Calculated properties

At the DFT (PBE) level, a free-standing 2D crystal of GeSe2 shows a unit-cell parameter a of 3.618 Å and a height difference Δz between the highest and lowest atoms of 3.026 Å.
At the DFT (PBEsol) level, TaNbAs2SbP (space group Cm) shows a mean nearest-neighbour (NN) distance of phosphorus for a coordination number of 6 of 2.727 Å and a mean nearest-neighbour (NN) distance of antimony for a coordination number of 6 of 2.772 Å.
According to DFT (PBE), hcp Cu (0001) (space group #194) (12.3 Å film) has a calculated bandgap energy of 0.00 eV. Experiment gives bulk Cu (Fm-3m) a band gap of 0 eV (a metal, no gap).
According to EAM (force field), CoPt2Cu (space group #47) has a compression modulus of 215 GPa.
According to DFT (PBEsol), CrWMoO9 (space group #10) has a cell volume per atom of 14.2 Å3/atom.
At the MEAM (force field) level, FePd (space group #166) shows a cell volume per atom of 13.7 Å3/atom.
According to SevenNet-0 (machine-learned potential), HfWO4 (space group #4) (remark: without LO-TO splitting) has a highest Γ-point phonon frequency of 600 1/cm.
At the vdW-DF2 level, a (10-10) film of AuZnGa (about 12 Å thick (on the ordered crystal's own axes), with Ag for the outermost Au) shows a calculated bandgap energy of 0.00 eV.
At the DFT (PBEsol) level, YAg2Au2In (space group #44) (remark: doubtful: it includes the strain energy of another functional's geometry) shows an enthalpy of mixing ΔH_mix from the F-43m end members YAg4In and YAu4In of -29.34 meV/atom.
According to PW91, FeAl (space group #221) has a calculated bandgap energy of 0.00 eV. As measured, FeAl (Pm-3m) has a band gap of 0 eV (metallic, no gap).
According to DFT (PBEsol), a neutral N vacancy (site 1 of 8) in Sn3GeSi2N8 (space group Pm) (28-atom cell, from the pure elements) (remark: doubtful) has a ΔEf of 4.03 eV.
According to DFT (PBEsol), a neutral Tl vacancy (7-fold site) in Tl3Cl2I (space group P-6m2) (24-atom cell) has a calculated largest energy gap near the Fermi level of 2.077 eV and a calculated energy separation between the highest filled and lowest empty states of 0.000 eV.
At the DFT (PBE) level, MnCo2ZnF8 (space group #6) (remark: doubtful) shows an orientationally averaged effective hole mass (harmonic average) of 4.996 m₀.
At the PBE0+D3(BJ)-ATM level, NbVO5 (010) (space group #8) (5.5 Å film) shows a calculated bandgap energy of 4.07 eV.
At the HSE03 level, wurtzite MgO (space group #186) shows a calculated largest energy gap near the Fermi level of 4.911 eV and a calculated energy separation between the highest filled and lowest empty states of 4.911 eV. Experimentally, MgO (Fm-3m) has a band gap of 7.6 eV.
According to MS2, a neutral vacant Pt site (Va(Pt)) in Ir2PtPdSi4 (space group #6) (32-atom cell, from the pure elements) (remark: doubtful: it includes the strain energy of another functional's geometry) has a ΔEf of 2.60 eV.